YPt2Si2 (P4/nmm) by DFT (r2SCAN) => ΔHf -1.17 eV per atom
Co8Ni (I4/mmm) by r2SCAN+rVV10 => ΔHf 0.01 eV per atom
VCr3 (Fm-3m) by OFR2 => ΔHf -0.03 eV per atom
Zn3In2O6 (P1) by DFT (r2SCAN) => ΔHf -1.69 eV per atom
In3AlP4 (I-42m) by r2SCAN+rVV10 => ΔHf -0.45 eV per atom
orthorhombic AgF2 by DFT (r2SCAN) => ΔHf -1.34 eV per atom; vs measured: formation enthalpy -360.1 kJ/mol (at 298 K, from a thermochemical table)
HfCoSi3 (Cmmm) by DFT (r2SCAN) => ΔHf -0.55 eV per atom
Sc3Sb2S (P-3m1) by DFT (r2SCAN) => ΔHf -1.40 eV per atom
sulvanite-type Cu3VTe4 by r2SCAN+rVV10 => ΔHf -0.28 eV per atom
Lu2NiRhO6 (P21/c) by r2SCAN+U => ΔHf -2.52 eV per atom
Ti4PbC3 (R-3m) by DFT (r2SCAN) => ΔHf -0.83 eV per atom
alpha-GaPO4 (P3121) by DFT (r2SCAN) => ΔHf -2.31 eV per atom; vs measured: formation enthalpy -1413 kJ/mol (trigonal)